According to WC, a Pb(Cu) center in Y3CuGeSe7 [P63] (on 1 of 4 sublattice sites) has a theoretical maximum gap around the Fermi energy of 0.728 eV and a theoretical ε(lowest unoccupied) − ε(highest occupied) of 0.000 eV.
At the HISS level, a Nb(Si) center in beta-NaFeO2-type magnesium silicon nitride (on 1 of 8 sublattice sites) shows a theoretical maximum gap around the Fermi energy of 2.927 eV, a theoretical ε(lowest unoccupied) − ε(highest occupied) of 2.650 eV and a total spin moment m_s of the cell of 1 μB. In the lab, undoped MgSiN2 (wurtzite-type superstructure, orthorhombic, Pna21) shows a band gap of 5.6 eV (powder, X-ray absorption and emission spectroscopy).
At the HSE06 level, a Ni(Cu) center in BaCuSi2P3 [P21/m] (on 1 of 6 sublattice sites) shows a theoretical maximum gap around the Fermi energy of 0.926 eV and a theoretical ε(lowest unoccupied) − ε(highest occupied) of 0.000 eV.
According to optB86b-vdW, Cs2Mn3Se4 [Ibam] (remark: not the ground state) has a theoretical maximum gap around the Fermi energy of 0.306 eV and a theoretical ε(lowest unoccupied) − ε(highest occupied) of 0.306 eV.